r2SCAN + SOC gives BaAl2Te4 (P4/nbm) a r2SCAN gap with SOC of 1.73 eV.

r2SCAN + SOC predicts that Bi$_{4}$SnS$_{7}$ (No. 8) has a r2SCAN gap with SOC of 0.00 eV.

r2SCAN + SOC gives Fr$_{2}$ZnS$_{2}$ (No. 72) a r2SCAN gap with SOC of 2.74 eV.

r2SCAN + SOC predicts that GeBr2 (P21/c) has a r2SCAN gap with SOC of 2.95 eV.

r2SCAN + SOC predicts that KTlIn$_{2}$Cl$_{4}$ (No. 10) has a r2SCAN gap with SOC of 1.97 eV.

r2SCAN + SOC predicts that YAuSnTe$_{3}$ (No. 11) has a r2SCAN gap with SOC of 0.66 eV.

r2SCAN + SOC gives BaYAlSe$_{4}$ (No. 11) a r2SCAN gap with SOC of 1.75 eV.

r2SCAN + SOC gives Ge(SeO$_{3}$)$_{2}$ (No. 14) a r2SCAN gap with SOC of 4.73 eV. In experiments on it, the band gap is 5.27 eV (powder, optical diffuse reflectance).